Compound	Space group	System	Method	Remark	Effective mass of electrons [mₑ]	measured
C4OS5	Pc	at 8 GPa	LDA	-	1.27	-
orthorhombic Pb3O4	Pbam	under biaxial strain of -0.5% in the (001) plane	PBEsol	-	0.57	-
Fr2TeCl6	Fm-3m	+1.6% biaxial strain in the (110) plane	r2SCAN	doubtful	0.74	-
rhombohedral In3Al2P5	R3m	under biaxial strain of -1% in the (11-20) plane	r2SCAN	-	0.39	-
rhombohedral SrSnF6	R-3	-	PBEsol	-	0.73	-
monoclinic KGaGeO4	C2	-	vdW-DF2	-	0.45	-
HfMo2S8	P-3m1	-	GLLB-SC	-	0.81	-
cubic Bi2Sn2O7	-	under biaxial strain of +1% in the (110) plane	HLE16	doubtful	5.64	-
V2WO8	Cmm2	+1% biaxial strain in the (001) plane, other dimensions held	r2SCAN	-	0.89	-
monoclinic In4SiO8	C2/m	under 12 GPa	PBEsol	-	0.21	-
triclinic C18H18Br2N2O2	P-1	-	r2SCAN+D3(BJ)	doubtful	2.55	-
C10H2F4O2S	P-1	-	HSEsol	-	1.04	-
wurtzite ZnTe	-	ε_[11-20] = +1%, uniaxial	r2SCAN	-	0.11	unstrained ZnTe (F-43m): electron mass = 0.13 m_e
CH8N4O4S	P-1	at 2 GPa	optB88-vdW	-	4.24	-
hexagonal CdTe	-	strained +1.5% in shear between [0001] and [11-20]	PBEsol	-	0.06	unstrained CdTe (phase not stated): electron mass = 0.096 m_e (zone-centre band edge, estimated for 0 K)
monoclinic Sr2LaTaO6	C2/m	-3% biaxial strain parallel to (001), zero out-of-plane strain	PBEsol	-	0.73	-